Simulation summary

As measured, GeS (Pnma) has a volume of 20.48 Å³/atom (diffraction).
Q: What does RPBE give for rock-salt GeS?
A: The atomic volume is 21.1 Å³/atom.

Q: What does MACE-MPA-0 (machine-learned potential) give for trigonal HgZn3S3Se (P3m1)?
A: The Hill shear modulus is 24.38 GPa, the E_Hill is 64.33 GPa, the elastic stiffness coefficient c11 is 90.49 GPa, the elastic stiffness coefficient c12 is 45.25 GPa, the elastic stiffness coefficient c13 is 36.90 GPa and the elastic stiffness coefficient c33 is 116.4 GPa.

Task: estimate the DFT (PBE) result for rhombohedral Hf2Zr3O10 (R-3m) (+1.5% biaxial strain in the (11-20) plane).
Answer: lattice constant c 44.83 angstrom, ρ 7.790 g cm⁻³, average nearest-neighbor distance ⟨dNN⟩ 2.205 angstrom, shortest O nearest-neighbour distance 2.199 angstrom, maximum first-shell bond length around oxygen 2.261 angstrom and ε⊥ (normal to the (11-20) plane) -1.327 %

Task: estimate the PET-OMAD-S (machine-learned potential) result for trigonal MgCdHgS3 (P3m1).
Answer: Hill shear modulus 15.28 GPa, E_Hill 42.12 GPa, elastic stiffness coefficient c11 83.66 GPa, elastic stiffness coefficient c12 48.12 GPa, elastic stiffness coefficient c13 41.76 GPa and elastic stiffness coefficient c33 88.08 GPa

Task: estimate the PET-MAD-S 1.6 (machine-learned potential) result for tetragonal LaAl4 (I4/mmm).
Answer: atomic volume 21.0 Å³/atom

Task: estimate the PET-OMat-S (machine-learned potential) result for cubic In2O (Pn-3m).
Answer: atomic volume 22.8 Å³/atom

Q: What does SevenNet-l3i5 (machine-learned potential) give for tetragonal KLaIrO4 (I4mm)?
A: The bulk modulus B0 is 122 GPa.

Q: What does PET-MAD-S 1.6 (machine-learned potential) give for tetragonal Na2Ni2CS (P4mm) (-2% biaxial strain in the (001) plane) (remark: doubtful: it relaxed to a cell whose proportions differ from the given one's by over 8%)?
A: The atomic volume is 17.9 Å³/atom.

Task: estimate the MACE-MPA-0 (machine-learned potential) result for trigonal Cs4BiSbCl12 (P-3m1).
Answer: bulk modulus B0 6 GPa

Task: estimate the DFT (LDA) result for hexagonal NbRuB (P-62m) (on the lattice of NbFeB).
Answer: D(E) averaged from about 0.2 eV below to about 0.2 eV above EF 0.564 states/eV per atom

Q: What does DFT (PBEsol) give for monoclinic Sc3InGaN5 (Cm) (+2.4% biaxial strain in the (001) plane, other dimensions held)?
A: The computed Eg^dir is 1.410 eV.

In the lab, InP (zincblende, F-43m) shows a highest zone-centre phonon of 308.2 cm⁻¹ (4.2 K, quoted from earlier work).
Q: What does DFT (r2SCAN) give for WZ InP (remark: without LO-TO splitting)?
A: The highest phonon wavenumber at q = 0 (without LO–TO splitting) is 332 cm^-1.